According to HSE06, as a correction to r2SCAN+U+rVV10, a Ge3Mn2O8(100) slab (space group No. 12) has an ionisation energy by HSE06 of 4.93 eV and an electron affinity by HSE06 at the most stable face of 1.58 eV.
At the r2SCAN+U level, CrO2 (space group No. 62) shows a density of 4.47 g/cm³, an energy above competing phases of 76 meV/atom and a states at Fermi level of 0.14 per eV per atom. Experiment gives CrO2 (tetragonal, P42/mnm) a density of 4.89 g/cm³ (298 K).
At the r2SCAN level, Lu2Re3Si5 (space group No. 128) shows a density of 10.83 g/cm³, an energy above competing phases of -5 meV/atom, a cohesive energy of 6.05 eV/atom and a states at Fermi level of 0.36 per eV per atom.
According to r2SCAN+rVV10, HgIn2S4 thiospinel (anion: S) has an energy of hydrolysis to H2S of 0.05 eV per H₂O.
According to r2SCAN, BaP3 (space group C2/m) has a shear modulus of 25 GPa and a Young's modulus of 64 GPa.
At the r2SCAN+rVV10 level, Ag12Zn11In12OsSe36 (space group Cm) shows a volume of 25.8 Å³ per atom.
At the G0W0@r2SCAN (with r2SCAN's spin-orbit coupling added) level, Ba4OSb2 (space group No. 107) shows a theoretical least direct gap by G0W0 with spin-orbit coupling of 1.34 eV and a theoretical excess of the least direct gap over the band gap by G0W0 with spin-orbit coupling of 0.00 eV.
At the r2SCAN level, Fe as a dilute alloying solute in CuGe3Y2 (space group No. 69) shows a heat of solution of Fe of 0.39 eV, a heat of solution of Fe at saturation of 0.54 eV and a change of volume by one atom of Fe of 2.8 Å³.
At the a hybrid's calculation of manganese's light (HSE06 ΔSCF on r2SCAN+U's structure, scaled to measurement) level, hexagonal Al2CaO4 shows an energy of Mn²⁺'s emission of 2.147 eV.
At the r2SCAN level, Fe2LaSi2 (space group No. 139) shows a density of 5.94 g/cm³, an energy above competing phases of 26 meV/atom, a cohesive energy of 5.00 eV/atom and a states at Fermi level of 0.53 per eV per atom.
At the r2SCAN level, Ag4Nd3Sn4 (space group No. 71) shows a shear modulus of 43 GPa and a Young's modulus of 108 GPa.
According to RPBE, the (041) surface of MgCoSi2 (space group Cmcm) has an adsorption energy of CO by RPBE of -1.24 eV.
At the HSE06 level, Gd3O7Ta (space group No. 63) shows a theoretical least direct gap of 4.90 eV and a theoretical band gap with spin-orbit coupling of 4.80 eV.
According to r2SCAN, against HSE06's band edges, a Cl interstitial (Cl_i) in ordered In0.5GaAl0.5O3 (space group No. 15) has a defect's donor level, below the conduction-band bottom of 1.68 eV, a defect's acceptor level, above the valence-band top of 2.16 eV and a defect's deepest level, from the nearer band edge of 1.68 eV.
According to r2SCAN, NiRh3Zn4 (space group No. 123) has a volume of 12.9 Å³ per atom.
At the r2SCAN level, Cl2Hg2O2Sr (space group No. 14) shows a net magnetic moment of 0.00 μB per atom.
At the the study of doping limits (r2SCAN, against HSE06's band edges) level, T2-Al2C2Mg shows a n-type doping limit below the conduction-band bottom of 0.224 eV and a p-type doping limit above the valence-band top of -0.09 eV.
At the r2SCAN+rVV10 level, InPb3Bi (space group P21/m) shows a density of 10.42 g/cm³, an energy above competing phases of 46 meV/atom, a cohesive energy of 2.87 eV/atom and a states at Fermi level of 0.47 per eV per atom.
According to r2SCAN, GeNi4V (space group No. 12) has an elongation of the equilibrium shape of 1.06, a flatness of the equilibrium shape of 1.01, a mean surface energy of the equilibrium shape of 2.038 J/m², a formation energy of a 5 nm particle of -0.043 eV per atom and a sphericity of the equilibrium shape of 0.92.
At the r2SCAN level, Fe7Ni3 (space group No. 12) (remark: 58% if the elements aren't told apart) shows a share of the equilibrium shape on its main form of face of 19.9 %.
According to r2SCAN, pyrite-type CdSe2 (space group No. 205) has a net magnetic moment of 0.00 μB per atom.
According to r2SCAN+rVV10, an AuGaMg(30-32) slab (space group No. 189) has a surface energy of 1.08 J/m².
According to HSE06, F5K2Sm (space group No. 62) (remark: 4f levels left out) has a theoretical least direct gap of 9.07 eV.
According to r2SCAN+rVV10, Ag18Bi5IrSe18 (space group No. 1) has a formation energy of -0.15 eV per atom.
According to PBEsol, Al3C4Zr2 (space group No. 194) has a density of 4.85 g/cm³, an energy above competing phases of -12 meV/atom and a states at Fermi level of 0.11 per eV per atom. As measured, Al3C4Zr2 (P63mc) has a density of 4.73 g/cm³ (ceramic).
According to PBEsol, a Pd3Pt2(105) slab (space group No. 139) has a surface energy of 1.78 J/m².
At the r2SCAN level, orthorhombic NiSiTi (space group No. 62) shows a density of 5.75 g/cm³, an energy above competing phases of -81 meV/atom, a cohesive energy of 5.54 eV/atom and a states at Fermi level of 0.12 per eV per atom.
According to r2SCAN, AlCuPu (space group No. 189) has a formation energy of -0.29 eV per atom.
At the r2SCAN+rVV10 level, AlLu4N3 (space group No. 194) shows a net magnetic moment of 0.00 μB per atom.
According to r2SCAN, Nb3P4Zr (space group No. 221) (NSP calculation) has a volume of 16.8 Å³ per atom.
At the r2SCAN level, P as a dilute alloying solute in WC-type NNb (space group No. 187) shows a heat of solution of P on N's site of 0.80 eV, a heat of solution of P on N's site at saturation of 2.52 eV and a change of volume by one atom of P on N's site of 10.5 Å³.
According to r2SCAN, CuGePr (space group No. 194) (remark: 4f moments left out) has a net magnetic moment of 0.00 μB per atom.